When the yttrium scandium gallium nitride YScGaN3 (space group P3m1) is calculated with PET-OMat-S (machine-learned potential) (remark: without LO-TO splitting), the highest Γ-point phonon frequency is 599 1/cm.
We ran MACE-MPA-0+D3(BJ) (machine-learned potential) on ScBN2 (space group Pmn2_1) (remark: without LO-TO splitting) and found that its highest Γ-point phonon frequency is 1036 1/cm.
When Ca3PI3 (space group Pm-3m) is calculated with GGA-PBE (remark: without LO-TO splitting), the highest Γ-point phonon frequency is 186 1/cm.
We ran DFT-LDA on a 2D sheet of gallium telluride GaTe (+0.75% biaxial strain in its plane) (remark: without LO-TO splitting) and found that its highest Γ-point phonon frequency is 290 1/cm.
We ran revTPSS on C (space group Fd-3m) (remark: without LO-TO splitting) and found that its highest Γ-point phonon frequency is 1299 1/cm. In the lab, it shows a highest zone-centre phonon of 1332 cm⁻¹ (diamond, single crystal, T2g, Raman).
When GeSi3 (space group P-4m2) is calculated with GFN1-xTB (tight binding) (remark: without LO-TO splitting), the highest Γ-point phonon frequency is 436 1/cm. When Si0.75Ge0.25 (diamond-type random alloy, Fd-3m) is measured, the highest zone-centre phonon is 502 cm⁻¹ (film, 300 K, Raman scattering).
We ran rev-vdW-DF2 on Zn2PBr (space group R3m) (+2% biaxial strain in the (0001) plane) (remark: without LO-TO splitting) and found that its highest Γ-point phonon frequency is 342 1/cm.
When the zinc indium scandium oxide Zn3InScO6 (space group R3m) is calculated with MACE-MPA-0 (machine-learned potential) (remark: without LO-TO splitting), the highest Γ-point phonon frequency is 609 1/cm.
We ran PET-MAD-S 1.6 (machine-learned potential) on the lutetium nickel silicide LuNi2Si2 (space group I4/mmm) (remark: without LO-TO splitting) and found that its highest Γ-point phonon frequency is 393 1/cm.
We ran PBE+D3(BJ) on AlOCl (space group Pmmn) (remark: without LO-TO splitting) and found that its highest Γ-point phonon frequency is 795 1/cm.
We ran PET-OMat-S (machine-learned potential) on the Cr-Hg compound CrHg6 (space group Fm-3m) (remark: without LO-TO splitting) and found that its highest Γ-point phonon frequency is 106 1/cm.
When WSSe (space group P-3m1) (+2.4% uniaxial strain along [1-100]) is calculated with PBE+D3(BJ) (remark: without LO-TO splitting), the highest Γ-point phonon frequency is 418 1/cm. Experiment gives WSSe (P3m1) a highest zone-centre phonon of 422 cm⁻¹ (film, 1 layer, 10 K, Raman).
When Mg3SbBi (space group P3m1) (+1.6% biaxial strain in the (0001) plane, other dimensions held) is calculated with r²SCAN (remark: without LO-TO splitting), the highest Γ-point phonon frequency is 239 1/cm.
We ran vdW-DF on BiCuSeO (space group P4/nmm) (remark: without LO-TO splitting) and found that its highest Γ-point phonon frequency is 400 1/cm.
When Cd2SeS (space group P-4m2) (-0.75% biaxial strain in the (001) plane) is calculated with SevenNet-0 (machine-learned potential) (remark: without LO-TO splitting), the highest Γ-point phonon frequency is 233 1/cm.
When InTiCN (space group R3m) is calculated with PET-MAD-S 1.6 (machine-learned potential) (remark: without LO-TO splitting), the highest Γ-point phonon frequency is 659 1/cm.
When the lithium beryllium tin germanide LiBe2SnGe (space group P4/nmm) is calculated with PET-OMAD-S (machine-learned potential) (remark: without LO-TO splitting), the highest Γ-point phonon frequency is 584 1/cm.
We ran r²SCAN on the Li-Ag compound Li2Ag (space group P6/mmm) (remark: without LO-TO splitting) and found that its highest Γ-point phonon frequency is 398 1/cm.
When α-SnSe (space group Pnma) is calculated with r2SCAN+rVV10 (remark: without LO-TO splitting), the highest Γ-point phonon frequency is 193 1/cm.
When SiSe2 (space group Ibam) is calculated with PBE+D3(BJ) (remark: without LO-TO splitting), the highest Γ-point phonon frequency is 493 1/cm. In the lab, SiSe2 (Ibam) shows a highest zone-centre phonon of 515 cm⁻¹ (bulk chain structure of edge-sharing tetrahedra, Raman).
When Cs2LiSbI6 (space group P4/mmm) is calculated with PET-OMat-S (machine-learned potential) (remark: without LO-TO splitting), the highest Γ-point phonon frequency is 154 1/cm.
We ran MACE-MPA-0 (machine-learned potential) on the Rh-Ni-Al compound RhNiAl2 (space group P4/mmm) (+2.4% uniaxial strain along [001]) (remark: without LO-TO splitting) and found that its highest Γ-point phonon frequency is 349 1/cm.
We ran PET-MAD-S 1.6 (machine-learned potential) on the cadmium bismuth oxide Cd2Bi2O7 (space group C2/m) (remark: without LO-TO splitting) and found that its highest Γ-point phonon frequency is 720 1/cm.
When SnSiC2 (space group P-4m2) (on the lattice of GeSiC2) is calculated with GGA-PBEsol (remark: without LO-TO splitting), the highest Γ-point phonon frequency is 863 1/cm.